DFT results

When Bi2OSI2 in P-4m2 is calculated with r2SCAN+D4 (remark: without LO-TO splitting), the highest zone-center phonon is 343 cm⁻¹. When zinc-blende MnN in F-43m (+2% biaxial strain in the (110) plane, other dimensions held) is calculated with PET-OMat-S (machine-learned potential) (remark: without LO-TO splitting), the highest zone-center phonon is 531 cm⁻¹. When Mn3Ir in P63/mmc (-2.25% uniaxial strain along [1-100]) is calculated with optB88-vdW, the density of states within about 0.2 eV of the Fermi level is 1.093 states/eV per atom. When Cs4MnPd3F12 in R-3m is calculated with r2SCAN, the magnetic moment is 0.15 μB per atom. When MgCo3O4 in Amm2 is calculated with PBEsol (remark: not the ground state), the density is 4.652 g/cm³, the mean distance to the nearest neighbour is 1.913 Å, the lattice constant a is 3.188 Å, the lattice constant b is 7.702 Å, the lattice constant c is 7.707 Å and the mean distance from the Co site to its 4 nearest neighbours is 1.943 Å. We ran PBEsol on CuIn2Te4 in I-4 (+2% biaxial strain in the (100) plane) and found that its volume is 31.2 Å³ per atom. When LuTlSSe in R3m is calculated with PBE, the theoretical band gap is 1.15 eV. We ran PBE+U on Gd2O2Se in P-3m1 (+1.5% uniaxial strain along [0001]) and found that its magnetic moment is 2.80 μB per atom. We ran LAK on ordered Zr0.25Ti0.75Si0.5Ge0.5 in Pm and found that its density of states within about 0.2 eV of the Fermi level is 0.382 states/eV per atom. We ran HSE06@PBE on B6N5P in Cm and found that its theoretical smallest direct gap is 3.093 eV. When Pb3ZrTi2O9 in Pm is calculated with MACE-MPA-0 (machine-learned potential), the bulk modulus is 66 GPa. We ran PBE on orthorhombic ZnSiN2 and found that its lattice constant a is 5.283 Å, its lattice constant b is 6.310 Å, its lattice constant c is 5.073 Å, its density is 4.772 g/cm³, its mean distance to the nearest neighbour is 1.828 Å and its shortest distance from Zn to another atom is 2.052 Å. Experimentally, it has a = 5.246, b = 6.28, c = 5.022 Å (powder XRD, on the paper's own axes).